* β-Ga2O3 (space group C2/m), substitutional mercury on the gallium site (HgGa) (4-fold site), x_Hg = 8.33%: HSE06@PBE computed widest gap near the Fermi level 2.299 eV, computed gap between filled and empty levels 0.770 eV, net spin moment of the cell 0.979 μB, largest spin moment on one atom 0.177 μB; vs expt.: Ga2O3 (C2/m): optical gap = 4.92 eV (the energy of the lowest exciton, at an unstated temperature, by spectroscopic ellipsometry, on a single crystal)